compound, symmetry, system, method, remark, volume per atom [Å3/atom], lab value
ZrSrO3, R-3, -, r2SCAN, -, 15.0, ZrSrO3 (Pnma): volume = 13.79 Å³/atom (diffraction)
V2MgTe4, C2/m, -, PBEsol, -, 24.6, -
Co5V, Cmmm, -, r2SCAN, doubtful, 11.0, -
YLiTl2I6, Fm-3m, -, N12, -, 40.0, -
Cu2NiSc3, Cmmm, pressurized to 8 GPa, r2SCAN, -, 15.4, -
TeSe2, C2, -2.25% biaxial strain parallel to (010), rev-vdW-DF2, -, 27.3, -
CsH2N, P21/m, -, WC, -, 17.0, -
MnCo2Pb, Fm-3m, -, PET-OMat-S (machine-learned potential), -, 14.1, -
B19 TiPt, Pmma, -, PET-OMat-S (machine-learned potential), -, 15.7, TiPt (Pm-3m): volume = 16.26 Å³/atom (diffraction)
GaCd2CuS4, I-4, -, OFR2, -, 21.4, -
CaAu2P, Cm, -, HISS, -, 21.8, -
HfCo2Au, P4/mmm, -, BEEF-vdW, -, 14.6, -
MoTiSi4, P4/mmm, -, r2SCAN, -, 13.7, -
SrCa4CdS6, C2/m, -, PET-OMAD-S (machine-learned potential), -, 22.6, -
InKTe2, I4/mcm, -, PET-OMat-S (machine-learned potential), -, 36.5, volume = 33.53 Å³/atom (diffraction)
SrSnP, P4/nmm, -, r2SCAN, -, 28.7, -
BaYAgSSe2, Cmcm, -, r2SCAN, -, 26.1, -
ordered Mg0.25Hg0.75Se0.25Te0.75, R3m, +0.8% biaxial strain parallel to (0001), HISS, -, 33.2, -
Pd3NbMg2, P4/mmm, -, HSE06, -, 15.7, -
ordered In0.5Al1.5PBi, Amm2, -, PBEsol, -, 26.8, -
antifluorite Li2Te, -, -1% biaxial strain parallel to (001), HSE06, -, 22.4, unstrained Li2Te (Fm-3m): volume = 22.93 Å³/atom (diffraction)
Cu4Ni, I4/m, -1.2% biaxial strain parallel to (001), AM05, -, 11.0, -
SnIn3Ag4Sb4, Pm, -, PBEsol, -, 22.9, -
NbScGe, P4/nmm, -, PBEsol, -, 18.5, -